First-principles data

orthorhombic Cs2PdBi2 (Cmcm) | DFT (r2SCAN) | density: 5.84 g/cm³ | E_compound − E_competing phases: 23 meV/atom | cohesive energy: 2.49 eV/atom
hexagonal GdRhIn (P-62m) | DFT (PBE) | E_form: -0.73 eV/atom
monoclinic CrV2SbO8 (C2/m), element: V | PBEsol+U+V (U and V by linear response) | highest PBEsol+U+V on-site magnetic moment: 2.49 μ_B
Rb2TiNbSe6 (Cm) | r2SCAN+rVV10 | net spin moment: 0.00 μB/atom
Ba3Mn4As2P4 (Pmm2), transition: Néel | r2SCAN fit to orders, Monte Carlo | Néel point from a spin-model fit to magnetic orders: 385 K
hexagonal La5Pb3 (P6_3/mcm) | DFT (r2SCAN) | E_form: -0.75 eV/atom; vs measured: formation enthalpy -577 kJ/mol (300 K, direct isoperibol calorimetry)
rhombohedral EuOF (R-3m) | the Hubbard-I limit (on PBEsol, with multiplets scaled to measurement) | ECT (VB → 4f): 3.8 eV | lanthanide valence in the Hubbard-I approximation: 3
hexagonal BaSb2O6 (P6_3/mcm) | DFT (r2SCAN) | E_form: -2.08 eV/atom
D019 Ti3In | DFT (r2SCAN) | shear modulus μ: 49 GPa | Young modulus: 130 GPa
rhombohedral NaNi4Sb2 (R-3m) | DFT (r2SCAN) | bulk elastic modulus: 62 GPa
triclinic Ba3MoB2O9 (P1) | DFT (PBE) | density: 4.36 g/cm³ | E_compound − E_competing phases: 59 meV/atom | cohesive energy: 6.14 eV/atom
monoclinic Ca2CoFeO6 (P2_1/c) | hybrid DFT (HSE06) | bandgap calculated with the HSE06 hybrid functional: 0.54 eV
Ca(ClO4)2 (I-4) | DFT (r2SCAN) | density: 2.80 g/cm³ | E_compound − E_competing phases: 130 meV/atom | cohesive energy: 3.13 eV/atom; vs measured: Ca(ClO4)2 (Pbca): density 2.65 g/cm³ (298 K)
hexagonal YPtHg (P-62m) | DFT (r2SCAN) | density: 12.47 g/cm³ | E_compound − E_competing phases: -28 meV/atom | cohesive energy: 4.35 eV/atom | DOS(EF): 0.82 per eV per atom
rhombohedral Na2CuFeO4 (R-3m) | r2SCAN+U | net spin moment: 0.38 μB/atom
hexagonal WC (P6_3/mmc), no spin | DFT (r2SCAN) | density: 15.90 g/cm³ | cohesive energy: 7.73 eV/atom | DOS(EF): 0.217 per eV per atom; vs measured: WC (P-6m2): cohesive energy 376 kcal/mol; WC (hexagonal, P-6m2): density 15.8 g/cm³ (X-ray density)
tetragonal Pa2InGe2 (P4/mbm), no spin | DFT (r2SCAN) | shear modulus μ: 51 GPa | Young modulus: 132 GPa
orthorhombic Cs3LaSb2 (Ibam) | r2SCAN+rVV10 | calculated bandgap energy: 1.26 eV
tetragonal MgZn2P2 (I-42d) | r2SCAN+rVV10 | net spin moment: 0.00 μB/atom
rhombohedral Rb3Mo2I9 (R3m) | DFT (r2SCAN) | cell volume per atom: 41.8 Å³ per atom
tetragonal Mn2IrAu2 (I4/mmm) | DFT (r2SCAN) | largest atomic magnetic moment: 3.89 μ_B | saturation magnetization: 0.00 T | spin polarization ratio at the Fermi energy (absolute value): 0.0 % | energy of the lowest non-ferromagnetic order relative to the ferromagnetic state: -144 meV per magnetic atom
monoclinic La2SnTe3 (P2_1/m) | HSEsol | density: 7.02 g/cm³ | E_compound − E_competing phases: 44 meV/atom
rhombohedral YWN3 (R3c) | hybrid DFT (HSE06) | calculated min. direct gap: 2.60 eV
cubic BaSrFeNbO6 (F-43m) | DFT (r2SCAN) | cell volume per atom: 13.0 Å³ per atom
rhombohedral KCu3PdO6 (R-3m) | DFT (r2SCAN) | cell volume per atom: 17.3 Å³ per atom
orthorhombic CuAu3 (Pmmn) | DFT (r2SCAN) | cell volume per atom: 16.2 Å³ per atom; vs measured: CuAu3 (Pm-3m): volume 15.58 Å³/atom (diffraction)
hexagonal Ti2Nb2C3S (P6_3/mmc) | DFT (r2SCAN) | cell volume per atom: 11.8 Å³ per atom
monoclinic SrZnH4 (P2_1/m) | DFT (PBEsol) | density: 3.81 g/cm³
tetragonal Na2CaZrF8 (I-4) | PBE0 | calculated min. direct gap: 9.33 eV | density: 3.44 g/cm³ | E_compound − E_competing phases: 24 meV/atom
trigonal Ba2RhTaSe6 (P-3m1), start: r²SCAN | GW (G0W0 from r2SCAN) | calculated bandgap energy: 1.19 eV
triclinic BaSrB2O5 (P-1) | DFT (r2SCAN) | calculated bandgap energy: 4.63 eV
orthorhombic LiZnAlAs2 (Fdd2) | r2SCANh | calculated bandgap energy: 1.95 eV